Computed values

Crystal	Symmetry	Case	Functional	Remark	Result	observed
La2Mn17	R-3m	-	DFT (PBEsol)	doubtful	bulk modulus 147 GPa	-
MgCd2Te3	No. 9	uniaxial strain ∥ [010]: +0.5%	EV93	-	hole mass (harmonic mean over directions) 0.332 m_e	-
Bi4SeSTe4	No. 12	C2/m ordering, 67% unlike pairs	PET-MAD-S 1.6+D3(BJ) (machine-learned potential)	-	volume 32.4 Å³/atom	-
Hg5S2SeTe2	C2/m	-	MACE-MPA-0 (machine-learned potential)	without LO-TO splitting	highest zone-center phonon frequency 204 cm-1	-
Pb4GeS4Se	No. 160	lattice fixed to that of Sn4GeS4Se	N12	-	calculated band gap 0.24 eV	-
LaRu2Si	No. 63	-	vdW-DF-cx	-	density of states within about 0.2 eV of the Fermi level 0.638 states/eV per atom	-
PbH4O2Br2	No. 12	-	DFT (LDA)	-	calculated band gap 3.13 eV	-
AgSbS2	No. 62	-	M06-SX	-	calculated band gap 2.32 eV	AgSbS2 (miargyrite, monoclinic, Cc): band gap 1.72 eV (powder, diffuse reflectance spectroscopy)
YFe2NiGa4	No. 166	-	HSE03	-	density of states within about 0.2 eV of the Fermi level 0.355 states/eV per atom; spin polarisation near the Fermi level -4.65 %; largest spin moment on one atom 2.887 μB	-
Cu3SbTe4	No. 121	under biaxial strain of +3% in the (001) plane, other dimensions fixed	DFT (r2SCAN)	-	density of states within about 0.2 eV of the Fermi level 0.348 states/eV per atom; energy relative to the unstrained cell 16.64 meV/atom; mean in-plane stress, positive in tension 3.050 GPa	-
Sc4PTeSeS	No. 10	-	BEEF-vdW	-	density of states within about 0.2 eV of the Fermi level 0.486 states/eV per atom	-
BaZn2Si	No. 160	-	DFT (r2SCAN)	-	elastic constant C13 22.44 GPa; elastic constant C33 79.31 GPa; elastic constant C44 32.23 GPa; Poisson's ratio (Hill average) 0.241; longitudinal speed of sound in a polycrystal 4.101 km/s; transverse speed of sound in a polycrystal 2.395 km/s	-
RhNiSi3Ge	P21/m	-	DFT (PBEsol)	-	energy relative to the Pm order -0.609 meV/atom	-
CrSi	P21/c	-3% uniaxial strain along [100]	DFT (PBEsol)	-	density of states within about 0.2 eV of the Fermi level 0.635 states/eV per atom; energy relative to the unstrained cell 13.04 meV/atom; uniaxial stress, positive in tension -12.16 GPa	-
UPd2Si2	No. 139	-	hybrid DFT (HSE06)	-	volume 17.3 Å³/atom	volume 17.67 Å³/atom (diffraction)
CH3SiNO	No. 62	under 2 GPa pressure	rVV10	without LO-TO splitting	highest zone-center phonon frequency 2289 cm-1	-
CeYLi4In2	No. 123	-	DFT (PBEsol)	-	formation energy -0.24 eV/atom	-
HfPdAg	I4mm	-	DFT (r2SCAN)	-	density 12.43 g/cm³; mean distance to the nearest neighbour 2.806 Å; lattice constant a 3.463 Å; lattice constant c 8.752 Å; mean distance from the Hf site to its 10 nearest neighbours 2.859 Å	-
C6FI2N3O6	C2	+2% uniaxial strain along [001]	HSE06+D3	-	longest distance from F to its first shell of neighbours 1.315 Å; mean transverse strain -0.799 %	-
Zr2TaSb	No. 123	-	rSCAN	-	calculated band gap 0.00 eV	-
Zr2Co2Au	No. 71	-	DFT (r2SCAN)	doubtful: the cells may be in different spin or electronic states, so their differences needn't come from the stated change	volume 16.5 Å³/atom	-
Ti2Cu	No. 227	-	TM	-	density of states within about 0.4 eV of the Fermi level 1.137 states/eV per atom; spin polarisation near the Fermi level 6.46 %; largest spin moment on one atom 0.443 μB	-
PbGe3Te4	No. 160	under 1 GPa pressure	BEEF-vdW	-	volume 31.6 Å³/atom	-
TlInCdGeS4	No. 23	-	DFT (PBEsol)	without LO-TO splitting	highest zone-center phonon frequency 369 cm-1	-
Pb2LaTaO6	No. 148	-	vdW-DF-C09	-	formation energy -2.53 eV/atom	-
HfSSe	No. 3	-	r2SCAN+D3(BJ)	-	density 5.498 g/cm³; mean distance to the nearest neighbour 2.428 Å; lattice constant a 3.870 Å; lattice constant b 5.747 Å; lattice constant c 3.931 Å; β of the conventional cell 90.01 °	-
RuB	No. 187	under 3 GPa pressure	hybrid DFT (HSE06)	-	density of states within about 0.2 eV of the Fermi level 0.186 states/eV per atom; mean Fermi velocity 9.600 10⁵ m/s	-
inverse perovskite La3InN	-	(001) in-plane biaxial strain of +1.5%	DFT (r2SCAN)	-	volume 27.7 Å³/atom	unstrained La3InN (Pm-3m): volume 26.96 Å³/atom (diffraction)
Sn7Si2C3	No. 156	-	WC	-	density of states within about 0.4 eV of the Fermi level 0.377 states/eV per atom	-
Sc3RuCo2Ga3	No. 189	-	SevenNet-l3i5 (machine-learned potential)	without LO-TO splitting	highest zone-center phonon frequency 281 cm-1	-
BaCu2S4	No. 88	-	hybrid DFT (HSE06)	-	density of states within about 0.4 eV of the Fermi level 0.182 states/eV per atom	-
Zr3Ga4	No. 71	-	DFT (PBEsol)	-	density of states within about 0.2 eV of the Fermi level 0.475 states/eV per atom	-